Crystal  Space group  System  Functional  Remark  Result  experiment
cubic VPtGa intermetallic  F-43m  -  SCAN  -  enthalpy of formation -0.75 eV per atom  -
tetragonal ZrRhAuZn intermetallic  I-4m2  -  r2SCAN meta-GGA  -  ωp (basal plane) 1.990 eV; orientationally averaged ρλ figure of merit 59.57 10⁻¹⁶ Ω m²; ρ0λ within the basal plane 63.15 10⁻¹⁶ Ω m²  -
NbPd2Cu  P4/mmm  -  r2SCAN meta-GGA  -  net spin moment 0.49 μB per atom  -
tetragonal Ca5Se4Te  I4/m  (001) biaxial strain, ε = -2%  DFT (PBEsol)  -  strain-induced change in total energy 8.891 meV per atom; ⟨σ∥⟩ (tension positive) -2.838 GPa  -
hexagonal Ti3Ir2Ga3 intermetallic  P-62m  -  optB88-vdW  doubtful: it includes the strain energy of another functional's geometry  enthalpy of formation -0.63 eV per atom  -
MgYAuGa  F-43m  +2% uniaxial strain along [110]  DFT-LDA  -  volume per atom 19.3 Å³/atom  -
rhombohedral SnS2 (tin sulfide)  R-3m  under biaxial strain of +1.6% in the (0001) plane, other dimensions fixed  PET-MAD-S 1.6+D3(BJ) (machine-learned potential)  -  strain-induced change in total energy 6.235 meV per atom; ⟨σ∥⟩ (tension positive) 2.633 GPa  -
rock-salt HfN  Fm-3m  -  DFT-LDA  -  volume per atom 11.1 Å³/atom  volume = 11.53 Å³/atom (diffraction)
orthorhombic AlAs2B2P  Imm2  -  DFT (PBEsol)  -  lowest optical phonon frequency at Γ (imaginary shown as negative) 140.9 cm^-1  -
cubic Ag3PS4  P-43m  -  HSE06 hybrid DFT  -  theoretical E_gap 1.15 eV  Ag3PS4 (Pmn21): band gap = 2.43 eV (powder, diffuse reflectance)
trigonal CoNiCuAl3 intermetallic  P3m1  (11-20) biaxial strain, ε = +0.8%  HSE06 hybrid DFT  -  theoretical E_gap 0.00 eV  -
orthorhombic Rb4Li2BiSb (rubidium lithium bismuth antimonide)  Amm2  under uniaxial strain of +3% in the [001] direction  HSE12  without LO-TO splitting  highest optical phonon frequency at Γ 417 cm^-1  -
rhombohedral MnHfF6 (manganese hafnium fluoride)  R-3  -  PBEsol+DMFT  -  theoretical E_gap 5.78 eV  -
tetragonal Cd3Zn2Sn intermetallic  P4/mmm  -  r²SCAN+rVV10  -  density of states N(E) averaged over approximately EF ± 0.4 eV 0.320 states/eV per atom  -
tetragonal Ti5Pt3 intermetallic  P-4m2  -  HSE06 hybrid DFT  -  volume per atom 15.5 Å³/atom  -
monoclinic BaSrPtI (barium strontium platinum iodide)  P21/m  -  DFT (PBEsol)  -  volume per atom 33.6 Å³/atom  -
Y6PO12  R-3  -  HSE12s  -  density of states N(E) averaged over approximately EF ± 0.4 eV 0.365 states/eV per atom  -
CuAgGeS2Te  Cm  -  r2SCAN meta-GGA  -  volume per atom 22.9 Å³/atom  -
cubic BaO3Sn  -  -  DFT-LDA  -  volume per atom 13.7 Å³/atom  volume = 13.87 Å³/atom (diffraction)
tetragonal Ga6AlN7 (gallium aluminum nitride)  I-4m2  -  GFN1-xTB (tight binding)  without LO-TO splitting  highest optical phonon frequency at Γ 532 cm^-1  -
monoclinic At2BaCaH2O2  Cm  -  DFT (PBEsol)  -  direction-averaged optical dielectric constant 3.973; direction-averaged n(0) 1.993  -
monoclinic Sc2GaZr3N6 (scandium gallium zirconium nitride)  C2/m  -  HSE06 hybrid DFT  -  theoretical E_gap 0.00 eV  -
monoclinic Al2BiSbTe4  P2/m  -  r2SCAN meta-GGA  without LO-TO splitting  highest optical phonon frequency at Γ 235 cm^-1  -
Sr3GaO  Pm-3m  -  TPSS  -  density of states N(E) averaged over approximately EF ± 0.2 eV 0.977 states/eV per atom  -
monoclinic HgLi2SeSnTe3  Cm  under uniaxial strain of +0.8% in the [010] direction  HSE06 hybrid DFT  without LO-TO splitting  highest optical phonon frequency at Γ 343 cm^-1  -
hexagonal Ni3Sn intermetallic  P63/mmc  under uniaxial strain of +1.2% in the [1-100] direction  DFT (PBEsol)  -  lowest optical phonon frequency at Γ (imaginary shown as negative) 100.6 cm^-1  -
L1₂-ordered AgPt3  -  +1.6% strain along [001], no Poisson relaxation  r2SCAN meta-GGA  without LO-TO splitting  highest optical phonon frequency at Γ 191 cm^-1  -
rhombohedral LaAlO3 (lanthanum aluminum oxide)  R-3  -  B3PW91  -  theoretical minimum direct band gap 6.160 eV  LaAlO3 (R-3c): band gap = 5.6 eV (single crystal, optical measurement)
tetragonal AgCuS4TiZn  I-4  -  PET-OMAD-S (machine-learned potential)  -  enthalpy of formation -0.72 eV per atom  -
trigonal C3NbSiW  P3m1  -  r2SCAN meta-GGA  -  enthalpy of formation 0.15 eV per atom  -
monoclinic BaCdCl2O2Pb  Cm  -  SevenNet-l3i5 (machine-learned potential)  -  enthalpy of formation -1.71 eV per atom  -
orthorhombic In3GaAlP5 (indium gallium aluminum phosphide)  Imm2  -  r2SCAN meta-GGA  -  theoretical minimum direct band gap 1.555 eV  -